Calculated properties

r2SCAN meta-GGA run on Ga4Pd3 (Im-3m, cubic) finished: theoretical density = 8.86 g/cm3, atomization energy per atom = 3.83 eV per atom, Fermi-level density of states = 0.374 per eV per atom
VASP (mBJ) run on Ga3InSb4 system at a strain level of −2 percent finished: radiative recombination coefficient B = 0.545 10⁻¹⁰ cm³/s, log₁₀ Cp (direct Auger) = -26.87 cm⁶/s, lowest indirect valley (X or L) energy above the direct valley = 0.225 eV
r2SCAN meta-GGA run on AuPdSb2 (P-3m1, trigonal) finished: theoretical density = 10.19 g/cm3, decomposition energy ΔEd (compound minus competing phases) = 28 meV per atom, atomization energy per atom = 3.36 eV per atom, Fermi-level density of states = 0.39 per eV per atom
r2SCAN meta-GGA run on Pd4P (P-421c), (212) surface finished: surface energy σ = 1.48 J/m²
r2SCAN+rVV10 run on BiLa2I2 (R-3m, rhombohedral) finished: theoretical density = 6.14 g/cm3, decomposition energy ΔEd (compound minus competing phases) = -13 meV per atom, atomization energy per atom = 4.29 eV per atom, Fermi-level density of states = 0.38 per eV per atom
r2SCAN meta-GGA run on GaNi2Li (Fm-3m, cubic) finished: site magnetic moment (max.) = 0.20 μ_B, Js = 0.09 T, absolute spin polarisation at the Fermi level = 38 %, E(lowest non-FM order) − E(FM) = 6 meV per magnetic atom
r2SCAN+rVV10 run on Ru2KAs2 (I4/mmm, tetragonal) finished: theoretical density = 6.18 g/cm3, decomposition energy ΔEd (compound minus competing phases) = -56 meV per atom, atomization energy per atom = 4.55 eV per atom, Fermi-level density of states = 0.48 per eV per atom
a learned potential, on slabs that it relaxed and DFT didn't run on Ti2Ag2N (P-3m1) finished: ⟨γ⟩_Wulff (MLIP-relaxed slabs, not DFT-relaxed) = 1.58 J/m², percentage area of the dominant form in the equilibrium habit, from slabs optimised with a machine-learned interatomic potential and not DFT = 31 %, Wulff shape flatness (MLIP-relaxed slabs, no DFT relaxation) = 1.44, elongation of the equilibrium crystal shape from slabs relaxed with a machine-learned potential rather than DFT = 1, Wulff shape sphericity (MLIP-relaxed slabs, no DFT relaxation) = 0.89
VASP (PBEsol with hybrid band edges) run on crystal of SnS with sodium doping of 10^19 per cm³, thermally annealed at 275 °C following 500 °C growth at anion share 1 under hydrogen at 10^−2.5 bar (remark: hydrogen from H2 or its compound with the anion, whichever gives it the lower chemical potential) finished: base-10 logarithm of the hole concentration per cm³ = 19.36, log10 of the compensating charge concentration in cm⁻³ = 12.64, log₁₀ of the solute saturation concentration in cm⁻³ = 20.23, solute supersaturation Δμ = -0.368 eV
r2SCAN meta-GGA run on Li4O3H2 (C2/m, monoclinic) finished: theoretical density = 1.78 g/cm3, decomposition energy ΔEd (compound minus competing phases) = 39 meV per atom, atomization energy per atom = 3.88 eV per atom
r2SCAN meta-GGA run on Pd3Lu (Pm-3m, cubic) finished: theoretical density = 12.36 g/cm3, decomposition energy ΔEd (compound minus competing phases) = -156 meV per atom, atomization energy per atom = 5.08 eV per atom, Fermi-level density of states = 0.50 per eV per atom
r2SCAN meta-GGA run on HfZnPN (R-3m) finished: atomic volume = 14.9 Å³/atom
r2SCAN meta-GGA run on Mg2Na3SbO6 (C2/m, monoclinic) finished: theoretical density = 4.23 g/cm3, decomposition energy ΔEd (compound minus competing phases) = -39 meV per atom, atomization energy per atom = 4.44 eV per atom
G0W0 from r2SCAN run on Y2BrF5 (P21/c, monoclinic), start: r²SCAN finished: G0W0-corrected r2SCAN minimum direct band gap = 7.79 eV, minimum direct gap minus fundamental gap from G0W0 on top of r2SCAN = 0.00 eV
r2SCAN meta-GGA run on NbSiSb (P4/nmm, tetragonal) finished: formation energy from the elements = -0.46 eV per atom
r2SCAN meta-GGA run on Cu2NpAs2 (P-3m1, trigonal) finished: theoretical density = 9.01 g/cm3, atomization energy per atom = 4.21 eV per atom, Fermi-level density of states = 0.49 per eV per atom
r2SCAN meta-GGA run on Si: the Si(001) surface with 1 C, 1 Si, 1 Sn and 2 H added, structure 3de4c7 finished: E − E_start = -2.73 eV
r2SCAN meta-GGA run on Cd2Ni7B7 (Imma, orthorhombic) finished: formation energy from the elements = -0.18 eV per atom
r2SCAN+rVV10 run on L12 Rh3Th finished: theoretical density = 13.16 g/cm3, decomposition energy ΔEd (compound minus competing phases) = -67 meV per atom, atomization energy per atom = 6.71 eV per atom, Fermi-level density of states = 0.75 per eV per atom
r2SCAN meta-GGA run on orthorhombic Al6Mn, no spin finished: atomic volume = 14.9 Å³/atom
r2SCAN+rVV10 run on FeOCl (Pmmn, orthorhombic) finished: theoretical density = 3.68 g/cm3, decomposition energy ΔEd (compound minus competing phases) = 7 meV per atom, atomization energy per atom = 4.50 eV per atom [experiment: density = 3.606 g/cm³ (single crystal, X-ray density)]
r2SCAN meta-GGA run on Pd2ZrLu (P4/nmm, tetragonal) finished: atomic volume = 19.4 Å³/atom
r2SCAN+rVV10 run on GaAlPSe (P-3m1), (0001) surface finished: ionization energy calculated with the slab's functional = 4.71 eV, electron affinity (EA) from the exchange-correlation functional used for the slab = 3.37 eV
PBEsol ΔSCF, scaled to measurement run on Ca2BeF6 (C2/c) finished: Ce³⁺ 4f→5d_1 excitation energy = 4.37 eV, Ce³⁺ 5d–4f emission energy = 3.92 eV
r2SCAN meta-GGA run on Al2RaGe2(201) surface (P4/nmm, tetragonal) finished: work function = 3.02 eV
r2SCAN+rVV10 run on SnMgCl6 (R-3, rhombohedral) finished: magnetic moment = 0.00 μB per atom
learned potential, on a structure that it relaxed and DFT didn't run on Ni2ErGe2(103) surface (I4/mmm, tetragonal) finished: E_ads(H) (MLIP relaxation and energy) = -0.03 eV, MLIP adsorption energy of CH3 (MLIP-relaxed structure) = 0.56 eV, ΔE_ads(H) − ΔE_ads(CH3) (MLIP energies, MLIP-relaxed geometry) = -0.59 eV
DFT (PBE) run on CoO2 (I4/m, tetragonal), no spin finished: atomic volume = 10.7 Å³/atom [experiment: CoO2 (Cm): volume = 10.12 Å³/atom (diffraction)]
r2SCAN meta-GGA run on GaN: GaN with 1 C, 1 Mg and 1 H added, and 2 Ga removed, in charge state +1, structure 8d2c77 finished: E − E_start = -2.47 eV
BEEF-vdW run on BaPd5 (P6/mmm) finished: magnetic moment = 0.00 μB per atom
r2SCAN meta-GGA run on HgNaPO4(010) surface (Cmcm, orthorhombic) finished: ionization energy = 6.97 eV
r2SCAN+U run on FeLa2LiO6 (R-3, rhombohedral) finished: formation energy from the elements = -2.76 eV per atom